- BaP (Pbca, no. 61), calculated at 300 K: r2SCAN+rVV10 median MFP of heat-carrying phonons 26 nm, median speed of heat-carrying phonons 1.8 km/s, κ-weighted median phonon relaxation time 14 ps
- Li2MgBr4 (Cmmm): DFT-r2SCAN upper limit of the phonon spectrum 343 1/cm, maximum longitudinal phonon frequency at the Gamma point 343 1/cm, arithmetic mean of the phonon frequencies 146 1/cm, T$_D$ derived from the average phonon frequency 281 K, largest gap in the vibrational density of states (VDOS) 0 1/cm, vibrational zero-point energy 27.2 meV/atom
- AgMgRhF6 (P-31c), at 300 K: DFT-r2SCAN lattice heat conductivity 2.1 W/m·K, isotopically pure lattice thermal conductivity 2.1 W/m·K, lattice thermal conductivity κ$_L$ for 100 nm grains 1.8 W/m·K, lattice contribution to the thermal diffusivity 0.85 mm²/s, C$_V$ per unit volume 2.50 MJ/(m³ K), heat-capacity-weighted anharmonic phonon linewidth as a percentage of frequency 2.5
- B$_2$CaO$_6$Sr$_2$ (C2/m, no. 12), p-type conduction: HSE06+SOC peak relaxation-time-normalized power factor at 300 K 10 ×10¹⁰ W/(m K² s), peak relaxation-time-normalized power factor at 600 K 22 ×10¹⁰ W/(m K² s), peak relaxation-time-normalized power factor at 900 K 30 ×10¹⁰ W/(m K² s)
- usovite-type Ba$_2$CaCr$_2$CuF$_{14}$: r2SCAN+U √⟨u²⟩ per Cartesian component for Ba at 298 K 0.098 Å, √⟨u²⟩ per Cartesian component for Ca at 298 K 0.090 Å, √⟨u²⟩ per Cartesian component for Cu at 298 K 0.090 Å, √⟨u²⟩ per Cartesian component for Cr at 298 K 0.081 Å, √⟨u²⟩ per Cartesian component for F at 298 K 0.116 Å
- CsHMnO$_{10}$P$_3$ (C2, no. 5): r2SCAN+U formation energy from the elements -2.33 eV atom⁻¹
- Al$_2$O$_6$SrTe (C2/c, no. 15): DFT-r2SCAN rms displacement u$_{rms}$ of Te along [100] at T = 298 K 0.080 Å, rms displacement of Te along the b axis at 298 K 0.069 Å, r.m.s. amplitude of thermal vibration of Te along the c-axis at T = 298 K 0.077 Å, rms displacement u$_{rms}$ of O along [100] at T = 298 K 0.095 Å, rms displacement of O along the b axis at 298 K 0.103 Å, r.m.s. amplitude of thermal vibration of O along the c-axis at T = 298 K 0.085 Å
- γ-BLiO$_2$: DFT-r2SCAN largest electro-optic tensor element r$_{ij}$ 1.03 pm/V, maximum n³r 4.82 pm/V, highest n³r normalized by the relative permittivity in the field direction 0.49 pm/V
- O$_2$Te (Pmc2$_1$, no. 26): r2SCAN and r2SCAN+rVV10 (remark: has imaginary modes) ε$_∞$ 4.78, index of refraction (n) 2.19, linear birefringence 0.218, below-gap reflectance 0.139, electronic contribution to the polarizability 6.01 Å³ per formula unit, maximum polar LO phonon wavenumber 794 1/cm [measured: O2Te (alpha, tetragonal paratellurite, P41212): electronic permittivity = 5.38 (single crystal, along c, 300 K, FT-IR reflectance); O2Te (phase not stated): refractive index = 2.26 (single crystal, at 630 nm, anomalous Bragg diffraction geometry); O2Te (tellurite, Pbca): size of the birefringence = 0.35 (single crystal, at 671 nm)]
- Mn$_2$S$_4$Sr (Fdd2, no. 43), calculated at 600 K: DFT-r2SCAN upper cut-off frequency enclosing 50% of the integrated spectral thermal conductivity κ(ω) 39 1/cm, upper cut-off frequency enclosing 90% of the integrated spectral thermal conductivity κ(ω) 113 1/cm
- LiORb (Pnma, no. 62): DFT-r2SCAN upper limit of the phonon spectrum 696 1/cm, arithmetic mean of the phonon frequencies 280 1/cm, T$_D$ derived from the average phonon frequency 537 K, largest gap in the vibrational density of states (VDOS) 0 1/cm, vibrational zero-point energy 52.1 meV/atom, specific heat at constant volume at 298 K 0.570 J/(g K)
- Bi$_2$EuIO$_4$ (P4/mmm, no. 123): DFT-r2SCAN upper limit of the phonon spectrum 548 1/cm, arithmetic mean of the phonon frequencies 238 1/cm, T$_D$ derived from the average phonon frequency 456 K, largest gap in the vibrational density of states (VDOS) 25 1/cm, vibrational zero-point energy 44.2 meV/atom, specific heat at constant volume at 298 K 0.228 J/(g K)
- CFKO$_3$Sr (P-6m2, no. 187): DFT-r2SCAN (remark: signs depend on the cell's orientation) piezoelectric tensor component e$_{22}$ -0.48 C m⁻²
- ordered Sr$_{0.25}$Ca$_{0.75}$O (Pm-3m, no. 221): DFT-r2SCAN F$_{vib}$(50 K) 50 meV/atom, F$_{vib}$(100 K) 48 meV/atom, F$_{vib}$(200 K) 38 meV/atom, F$_{vib}$(298 K) 19 meV/atom, F$_{vib}$(600 K) -79 meV/atom, F$_{vib}$(1000 K) -266 meV/atom
- KNdS$_2$ (R-3m, no. 166), calculated at 600 K: r2SCAN+rVV10 a-axis lattice thermal conductivity of a single 100 nm grain 2.1 W/m·K, κ$_L$ along b in a single 100 nm grain 2.1 W/m·K, phonon thermal conductivity in the c direction inside one 100 nm grain 0.87 W/m·K
- FrH$_5$K$_4$ (C2/m, no. 12): r2SCAN+rVV10 average phonon frequency of the Fr atoms 38 1/cm, average phonon frequency of the K atoms 99 1/cm, average phonon frequency of the H atoms 586 1/cm
- Sr2Ti7O16 (R-3), holes: r2SCAN+SOC thermopower at 300 K for a doping level of 1e+18 cm⁻³ 714 uV/K, thermopower at 300 K for a doping level of 1e+19 cm⁻³ 516 uV/K, thermopower at 300 K for a doping level of 1e+20 cm⁻³ 321 uV/K, thermopower at 300 K for a doping level of 1e+21 cm⁻³ 146 uV/K
- In$_2$Se$_2$Te (I4$_1$md, no. 109), n-type carriers: HSE06+SOC thermopower at 300 K for a doping level of 1e+18 cm⁻³ -288 uV/K, thermopower at 300 K for a doping level of 1e+19 cm⁻³ -117 uV/K, thermopower at 300 K for a doping level of 1e+20 cm⁻³ -31 uV/K
- HfO$_7$Si$_2$Sn (C2, no. 5): DFT-r2SCAN (remark: signs depend on the cell's orientation) piezoelectric charge constant (d$_{34}$) 0.8 pC/N, piezoelectric charge constant (d$_{36}$) -3.0 pC/N
- BaLaCuS3 (Pnma), at 300 K: r2SCAN+rVV10 median heat-carrier speed in the least thermally conductive direction 1.7 km/s, median phonon lifetime (heat-carrying modes, minimum-κ direction) 13 ps
- KMo3Se3 (P63/m): r2SCAN+SOC (remark: The undoped crystal's own electrons and holes change the coefficient by 10 μV/K or more up to 10²⁰ per cm³ at 300 K, up to 10²⁰ at 600 K and up to 10²⁰ at 900 K, and the second set's often at heavier doping and lower temperature too. Those values, of which some even have their sign reversed, hang on the overlap, and on giving electrons and holes the same relaxation time. r2SCAN can close a real gap. HSE06 gives these bands no gap) 300 K intrinsic carrier concentration 4e+19 cm⁻³, 600 K intrinsic carrier concentration 6.7e+19 cm⁻³, 900 K intrinsic carrier concentration 1.1e+20 cm⁻³
- FeInMgO$_4$ (Imma, no. 74), calculated at 600 K: r2SCAN+U frequency at 50% cumulative lattice thermal conductivity for 100 nm grains 91 1/cm, frequency at 90% cumulative lattice thermal conductivity for 100 nm grains 263 1/cm
- Ba4SnSb4 (P42/nmc): r2SCAN+rVV10 arithmetic mean of the phonon frequencies 87 1/cm, T$_D$ derived from the average phonon frequency 166 K, largest gap in the vibrational density of states (VDOS) 28 1/cm, vibrational zero-point energy 16.1 meV/atom, specific heat at constant volume at 298 K 0.191 J/(g K)
- CsMo$_3$Se$_3$ (P6$_3$/m, no. 176): r2SCAN+rVV10 pressure derivative of the highest mode frequency 2.2 cm-1/GPa, Grüneisen parameter of the highest-frequency mode 0.22, smallest Gruneisen parameter of phonon modes at 50 cm-1 and above 0.12, volumetric elastic modulus 29 GPa
- IrK$_4$O$_4$ (C2/m, no. 12): DFT-r2SCAN rms displacement u$_{rms}$ of K along [100] at T = 298 K 0.138 Å, rms displacement of K along the b axis at 298 K 0.127 Å, r.m.s. amplitude of thermal vibration of K along the c-axis at T = 298 K 0.134 Å, rms displacement u$_{rms}$ of Ir along [100] at T = 298 K 0.095 Å, rms displacement of Ir along the b axis at 298 K 0.088 Å, r.m.s. amplitude of thermal vibration of Ir along the c-axis at T = 298 K 0.097 Å
- monoclinic Gd$_2$O$_3$: DFT-r2SCAN √⟨u²⟩ per Cartesian component for Gd at 298 K 0.071 Å, √⟨u²⟩ per Cartesian component for O at 298 K 0.089 Å
- AsKLi$_2$ (Pmmn, no. 59): HSE06+SOC Seebeck coefficient S (undoped, DOS scattering, 900 K) -725 uV/K
- LaO$_6$Y$_3$ (C2, no. 5): DFT-r2SCAN minimum yttrium–oxygen bond distance d$_{min}$ 2.24 Å, minimum lanthanum–oxygen bond distance d$_{min}$ 2.34 Å
- Ce3MnGaS7 (P63), at 600 K: DFT-r2SCAN a-axis lattice thermal conductivity of a single 100 nm grain 0.74 W/m·K, κ$_L$ along b in a single 100 nm grain 0.74 W/m·K, phonon thermal conductivity in the c direction inside one 100 nm grain 1.0 W/m·K
- h-O$_3$W (P6$_3$/mcm, no. 193): DFT-r2SCAN (remark: has imaginary modes; without LO-TO splitting) ω$_{max}$(Γ) 1056 1/cm
- Ca$_2$NNbO$_3$ (Cmc2$_1$, no. 36): DFT-r2SCAN average phonon frequency of the Ca atoms 228 1/cm, average phonon frequency of the Nb atoms 258 1/cm, average phonon frequency of the O atoms 400 1/cm, average phonon frequency of the N atoms 519 1/cm
- As$_4$BeCdSn$_2$ (I-42m, no. 121), n-type carriers: HSE06+SOC thermopower at 900 K for a doping level of 1e+18 cm⁻³ -354 uV/K, thermopower at 900 K for a doping level of 1e+19 cm⁻³ -282 uV/K, thermopower at 900 K for a doping level of 1e+20 cm⁻³ -122 uV/K